Computed values

SevenNet-l3i5 (machine-learned potential) gives tetragonal Ga2SSe2 in I41md a mean atomic volume of 29 Å^3/atom. DFT-LDA gives trigonal SnInAsSe in P3m1 (remark: doubtful: the gap is so narrow that the bands may be inverted) a direction-averaged hole mass mh (harmonic mean) of 0.166 m_0. DFT (PBEsol) predicts that coloradoite (HgTe) (+2% uniaxial strain along [111]) has a min. optical phonon freq. at Γ (imag. as negative) of 105.9 1/cm, an orientation-averaged phonon thermal conductivity at 300 K of 2.186 W/(m K), a lattice thermal conductivity κ⊥ (normal to c) at 300 K of 2.145 W/(m K), a lattice thermal conductivity parallel to c (300 K) of 2.269 W/(m K) and a mean phonon thermal conductivity κph at 300 K, excluding phonon-isotope scattering of 2.196 W/(m K). Experiment gives unstrained HgTe (F-43m) a thermal conductivity of 0.02 W/(cm K). Experiment gives unstrained HgTe (sphalerite, F-43m) a thermal conductivity of 2 W/(m K) (300 K). SevenNet-0 (machine-learned potential) predicts that D019 MoIr3 has a mean atomic volume of 15 Å^3/atom. In experiments on it, the volume is 14.29 Å³/atom (diffraction). rMS-RPBEl gives orthorhombic Cs2SeF2BrCl3 in Fmm2 a computed Eg of 2.9 eV. SevenNet-l3i5 (machine-learned potential) predicts that trigonal ordered TiTa0.5Nb0.5N2 in P3m1 has an arithmetic mean of the Voigt and Reuss shear moduli of 36.22 GPa, a Young's modulus E in the Hill approximation of 102.7 GPa, a C11 of 248.1 GPa, a C12 of 160.4 GPa, a C13 of 198.4 GPa and a C33 of 260.0 GPa. DFT (r2SCAN) predicts that rhombohedral RbScTe2 (rubidium scandium telluride) in R-3m (+0.5% uniaxial strain along [1-100]) has a cell parameter a of 4.347 angstrom, a unit cell dimension c of 25.30 angstrom, a theoretical density of 4.654 g cm⁻³, a mean NN distance of 3.134 angstrom, a shortest Te nearest-neighbour distance of 2.971 angstrom and a largest Te–ligand distance in the first coordination shell of 2.978 angstrom. MACE-MPA-0 (machine-learned potential) gives monoclinic Ba3SiSe2S2O in Cm a mean atomic volume of 30 Å^3/atom.